1. MgB₂F₈ [C2/m], neutral V_F (site 1 of 3), relative to the pure elements, supercell of 33 atoms: optB88-vdW (remark: doubtful: it includes the strain energy of another functional's geometry) formation energy 6.63 eV
2. Y3CuAl5 [P-62m]: r2SCAN+D3(BJ)-ATM volume 20.0 Å³/atom
3. SrRhO6At [P312], neutral At interstitial, 27-atom cell, from the pure elements: r²SCAN formation energy 4.23 eV
4. V₃Ag₂S₆Se(101̄0) surface [P6̄2m], 14.1 Å thick film: SevenNet-0 (machine-learned potential) surface energy 0.66 J/m2
5. V₅Sb₄ [I4/m], Nb_V (12-fold site), substitution level 1/15: OFR2 (remark: doubtful: it includes the strain energy of another functional's geometry) substitution energy -0.20 eV
6. Au5Sn [R32], Sb substituting for Au (next to 9 Au and 3 Sn), 1 in 20: HSE06 (remark: doubtful) density of states within about 0.4 eV of the Fermi level 0.227 states/eV per atom
7. InCaSrN(001) surface [Cmcm], 4.9 Å thick film: HSE06 (remark: doubtful) electron affinity 2.40 eV
8. K₆AsBi [P6̄m2]: HISS calculated band gap 0.74 eV
9. RuTaBa₂O₆ [P4/mmm]: r²SCAN density of states within about 0.4 eV of the Fermi level 0.155 states/eV per atom, spin polarisation near the Fermi level -49.05 %, largest spin moment on one atom 0.653 μB
10. VAgCs₂S₄ [Fddd], Sn_V, Sn doping level: 25%: PBEsol largest spin moment on one atom 0.077 μB
11. CoCeGeH, (100)-oriented film, approximately 10 Å thick, with La on the outermost Ce sites: HSE06 density of states within about 0.2 eV of the Fermi level 0.252 states/eV per atom
12. ordered Mg₀.₄Cd₀.₂Zn₀.₄Te [I4̄m2], Sb_Mg, substitution level 1/6: HSE06 (remark: doubtful: the cells may differ in a second way, such as a distortion that only some of them made, so their differences needn't come from the stated change) calculated widest gap near the Fermi level 0.963 eV, calculated gap between filled and empty levels 0.963 eV
13. AuNiTi₂ [P4mm]: SevenNet-0 (machine-learned potential) elastic constant C44 40.09 GPa, Poisson's ratio (Hill average) 0.419, longitudinal speed of sound in a polycrystal 4.291 km/s, transverse speed of sound in a polycrystal 1.599 km/s, elastic Debye temperature 217.8 K
14. ZnBa₂Si₃ [Fmmm], neutral V_Si (site 1 of 2), 24-site supercell: HISS density of states within about 0.4 eV of the Fermi level 0.419 states/eV per atom
15. Nb2FeGa3 [P63/mmc]: PBEsol lattice constant a 5.028 Å, lattice constant c 7.845 Å, density 8.717 g/cm³, mean distance to the nearest neighbour 2.588 Å, shortest distance between two atoms 2.447 Å
16. Hf₂Ba₃O₇ [I4/mmm], Lu_Hf, substitution level 1/4: RS-DDH calculated widest gap near the Fermi level 4.699 eV, calculated gap between filled and empty levels 0.000 eV, largest spin moment on one atom 0.241 μB
17. SrMg11Ni [C2/m], neutral Ni vacancy, 52-atom cell, from the pure elements: HSE06 (remark: doubtful: it includes the strain energy of another functional's geometry) formation energy 0.87 eV
18. Hf₃Ge₂(101) surface [P4/mbm], 4.9 Å thick film: HSE06 calculated band gap 0.00 eV; vs experiment: bulk Hf3Ge2 (P4/mbm): band gap = 0 eV (metallic, no gap)
19. PtCuAl, (110) film, about 8 Å thick, with Ni for the outermost Cu: OFR2 work function 4.66 eV
20. Hg6Zn5CdSe4Te8 [Fmm2]: PET-MAD-S 1.6 (machine-learned potential) shear modulus (Hill average) 17.38 GPa, Young's modulus (Hill average) 46.29 GPa, highest zone-centre vibration of the computed cell 195.6 cm⁻¹, energy of mixing from Hg3Zn3Se2Te4 and Hg3Cd3Se2Te4 in the Pmm2 structure 2.850 meV/atom, Poisson's ratio (Hill average) 0.331, longitudinal speed of sound in a polycrystal 3.181 km/s
21. Zn₅ZrMg₄(110) surface [P4/mmm], 6.8 Å thick film: r2SCAN+D3(BJ) (remark: doubtful) density of states within about 0.2 eV of the Fermi level 0.499 states/eV per atom
22. Hf₃Ba₂O₈ [C2/m]: HSE06 calculated widest gap near the Fermi level 5.756 eV, calculated gap between filled and empty levels 5.756 eV
23. ordered Rb₀.₅K₀.₅MnCl₃ [Cmmm]: r²SCAN mean distance from Rb to its 8 nearest neighbours 3.420 Å
24. ordered HgSe₀.₅Te₀.₅(110) surface [I4̄2d], 6.7 Å thick film: HSEsol calculated smallest direct gap 1.316 eV